* MgSiB<sub>2</sub>O<sub>6</sub> (space group R-3, rhombohedral): r2SCAN phonon free energy F<sub>ph</sub>(50 K) 115 meV per atom, phonon free energy F<sub>ph</sub>(100 K) 114 meV per atom, phonon free energy F<sub>ph</sub>(200 K) 111 meV per atom, phonon free energy F<sub>ph</sub>(298 K) 104 meV per atom, phonon free energy F<sub>ph</sub>(600 K) 54 meV per atom, phonon free energy F<sub>ph</sub>(1000 K) -61 meV per atom
* VZr<sub>11</sub>O<sub>24</sub> (space group P1, triclinic): r²SCAN+U and HSE06 (remark: signs depend on the cell's orientation) piezoelectric tensor component e<sub>21</sub> -0.29 C/m², piezoelectric tensor component e<sub>22</sub> -0.36 C/m², piezoelectric tensor component e<sub>23</sub> 0.09 C/m², piezoelectric tensor component e<sub>24</sub> -0.03 C/m², piezoelectric tensor component e<sub>25</sub> 0.04 C/m², piezoelectric tensor component e<sub>26</sub> 0.09 C/m²
* CrCu<sub>4</sub>Se<sub>4</sub> (space group I-42m, tetragonal): r2SCAN phonon cut-off frequency ν<sub>max</sub> 278 cm-1, phonon band centre 146 cm-1, Debye temp. (from avg. phonon frequency) 279 K, maximum phonon gap width Δω<sub>max</sub> 53 cm-1, energy of zero-point lattice vibrations 27.1 meV per atom, c<sub>v</sub> at 298 K 0.344 J/(g K)
* RbLuSe2 (space group R-3m), electrons: r²SCAN + SOC thermopower S with 1e+18 carriers/cm³ at 900 K -672 uV/K, thermopower S with 1e+19 carriers/cm³ at 900 K -474 uV/K, thermopower S with 1e+20 carriers/cm³ at 900 K -279 uV/K, thermopower S with 1e+21 carriers/cm³ at 900 K -112 uV/K
* Cu2InAlSe3S (space group P1), at 300 K: r2SCAN wavenumber below which vibrational modes carry 50% of the heat current 29 cm-1, wavenumber below which vibrational modes carry 90% of the heat current 53 cm-1
* Be<sub>2</sub>RbF<sub>5</sub> (space group C2, monoclinic), holes: HSE06 + SOC (remark: The holes are so heavy that they may hop rather than move in bands, which the calculation assumes) thermopower S with 1e+18 carriers/cm³ at 300 K 803 uV/K, thermopower S with 1e+19 carriers/cm³ at 300 K 604 uV/K, thermopower S with 1e+20 carriers/cm³ at 300 K 408 uV/K, thermopower S with 1e+21 carriers/cm³ at 300 K 219 uV/K
* C7H3N2NaO6 (space group P3121): r²SCAN+rVV10 and r²SCAN single-crystal elastic constant C11 51.4 GPa, single-crystal elastic constant C12 18.9 GPa, single-crystal elastic constant C13 13.7 GPa, single-crystal elastic constant C33 31.3 GPa, single-crystal elastic constant C44 12.7 GPa, single-crystal elastic constant C14 -5.1 GPa
* layered antiperovskite Li7O2Br3 (space group I4/mmm), electrons: r²SCAN + SOC maximum power factor per unit relaxation time (PF/τ) at 300 K 10 ×10¹⁰ W/(m K² s), maximum power factor per unit relaxation time (PF/τ) at 600 K 30 ×10¹⁰ W/(m K² s), maximum power factor per unit relaxation time (PF/τ) at 900 K 51 ×10¹⁰ W/(m K² s)
* Li2PtF6 (space group P42/mnm): r2SCAN V/N 10.8 Å³/atom [observed: volume = 10.93 Å³/atom (150 K, diffraction)]
* wurtzite AlSb (space group P63mc), at 300 K: r²SCAN+rVV10 κ<sub>L</sub> along a in a single 100 nm grain 15 W/(m·K), lattice thermal conductivity along the b axis within a single 100 nm grain 15 W/(m·K), lattice thermal conductivity κ<sub>L</sub> of an individual 100 nm crystallite along the c axis 14 W/(m·K)
* InAgTeSe (space group Cc, monoclinic), holes: r²SCAN + SOC (remark: The undoped crystal's own electrons and holes change the coefficient by 10 μV/K or more up to 10¹⁸ per cm³ at 600 K and up to 10¹⁹ at 900 K, and the second set's often at heavier doping and lower temperature too. Those values, of which some even have their sign reversed, hang on the gap, and on giving electrons and holes the same relaxation time. r2SCAN usually makes a gap too narrow. HSE06 gives these bands a gap of 0.81 eV) thermopower S with 1e+18 carriers/cm³ at 300 K 404 uV/K, thermopower S with 1e+19 carriers/cm³ at 300 K 230 uV/K, thermopower S with 1e+20 carriers/cm³ at 300 K 115 uV/K, thermopower S with 1e+21 carriers/cm³ at 300 K 43 uV/K
* ZnCdTe<sub>2</sub> (space group P-4m2, tetragonal): r2SCAN thermal-expansion term (dE_g/dT)_TE at 300 K -0.07 meV/K, implicit (lattice dilation) part of the zero-point bandgap correction -12 meV, thermal expansion contribution to the band gap renormalization at 300 K (including zero-point expansion) -23 meV